DFT results

Task: estimate the MACE-MPA-0 (machine-learned potential) result for tetragonal Nb5Ru (P4/mmm).
Answer: bulk modulus B0 214 GPa

Q: What does DFT-PBEsol give for CaLaGaSi (Amm2)?
A: The mean density of states in a window of roughly ±0.2 eV centred on EF is 0.481 states/eV per atom, the average Fermi velocity is 3.027 10⁵ m/s, the Voigt–Reuss–Hill shear modulus is 35.62 GPa, the Young's modulus (Voigt–Reuss–Hill average) is 88.51 GPa, the Hill-averaged Poisson ratio is 0.242 and the polycrystalline longitudinal elastic wave velocity vl is 4.779 km/s.

Q: What does DFT-PBEsol give for tetragonal BeCu2TiSe4 (I-42m)?
A: The harmonic average of the effective mass of holes over crystal directions is 1.075 m0.

Task: estimate the DFT-PBEsol result for tetragonal Y2Co5Sb2 (P4/mmm) (remark: without LO-TO splitting).
Answer: highest Γ-point phonon frequency 274 cm⁻¹

Task: estimate the DFT-r2SCAN result for tetragonal MnPt6In (P4/mmm) (strained +1.8% in shear between [110] and [001]).
Answer: reflectance at 589 nm 59.56 %, refractive index at 589 nm 3.409, Im(ñ) at 589 nm 3.779, refractive index at 193 nm 1.641 and Im(ñ) at 193 nm 1.711

Task: estimate the DFT-PBEsol result for orthorhombic Ti6Co5Ir (Immm) (uniaxial strain ε = +2% along [010]).
Answer: net magnetization 0.38 Bohr magnetons per atom

Q: What does DFT-HSE06 give for orthorhombic Lu2Co3NiSi4 (Ibam) (ordered, space group Ibam, 25% unlike pairs) (remark: doubtful: it includes the strain energy of another functional's geometry)?
A: The enthalpy of formation is -0.71 eV atom⁻¹.

Experimentally, Sr2IrO4 (layered perovskite, K2NiF4 type, I41/acd) has a band gap of 0.7 eV (77 K, scanning tunnelling spectroscopy).
Q: What does DFT-HSE06 give for tetragonal Sr2IrO4 (I4/mmm)?
A: The theoretical band gap is 0.00 eV.

Task: estimate the DFT-HSE06 result for orthorhombic Mn4Pt2LiCu (C222).
Answer: enthalpy of formation -0.50 eV atom⁻¹

Q: What does DFT-HSE06 give for orthorhombic Cs2PdS2 (Immm)?
A: The theoretical minimum direct band gap is 2.631 eV.

Q: What does BLYP give for rhombohedral ScFeCr2O6 (R3) (remark: not the ground state)?
A: The net magnetization is 1.08 Bohr magnetons per atom.

Measurements on unstrained AgCrP2S6 (P2/c) find an optical gap of 1.32 eV (300 K, absorption onset from transmission and reflection).
Q: What does DFT-HSE06 give for monoclinic AgCrP2S6 (P2/c) (+2.4% [001] uniaxial strain, lateral dimensions fixed) (remark: not the ground state; doubtful: the step to a band edge, which was taken from another method's bands, may not hold here)?
A: The theoretical band gap is 2.02 eV.

Q: What does DFT-r2SCAN give for Si3Ge6C (R3m)?
A: The mean density of states in a window of roughly ±0.2 eV centred on EF is 0.052 states/eV per atom.

Task: estimate the DFT (LDA) result for tetragonal RbMg4PAs2 (P4/mmm).
Answer: bulk modulus B0 33 GPa

Q: What does DFT-HSE06 give for triclinic Pd6CuAuIn2 (P-1)?
A: The theoretical band gap is 0.00 eV.

Task: estimate the DFT-HSE06 result for Ba3OS2 (P-3m1) (P-3m1 order with 33% unlike pairs).
Answer: length of lattice vector a 4.302 angstrom, unit-cell edge length c 10.66 angstrom, mass density 4.781 g/cm^3 and mean NN distance 3.017 angstrom

Task: estimate the HSE06+D3 result for C6H10S2 (P21/c) (-0.75% biaxial strain in the (001) plane).
Answer: maximum distance from C to its first-shell neighbors 1.095 angstrom

Q: What does rev-vdW-DF2 give for trigonal PS2 (P-3m1) (using the AsS2 cell parameters)?
A: The θD from elastic constants is 297.0 K.

Q: What does DFT-HSE06 give for LaAuS2 (Pnnm)?
A: The enthalpy of formation is -1.55 eV atom⁻¹.

Q: What does HSE06+D3 give for cubic CH4 (I-43m) (at 1.5 GPa) (remark: doubtful: two programs disagree under rVV10)?
A: The harmonic average of the effective mass of holes over crystal directions is 1.591 m0.

Task: estimate the OFR2 result for tetragonal CdAg5Zn2 (I4/mmm) (remark: doubtful).
Answer: mean density of states in a window of roughly ±0.2 eV centred on EF 0.299 states/eV per atom

Q: What does DFT-r2SCAN give for monoclinic RbK2Tl3I6 (C2/m)?
A: The electron effective mass m* is 0.43 m0.

Task: estimate the DFT-HSE06 result for monoclinic Cu2Nb2O7 (C2/m).
Answer: theoretical band gap 3.32 eV

Task: estimate the DFT-r2SCAN result for hexagonal Zr6AuBi2 (P-62m).
Answer: mean density of states in a window of roughly ±0.2 eV centred on EF 0.608 states/eV per atom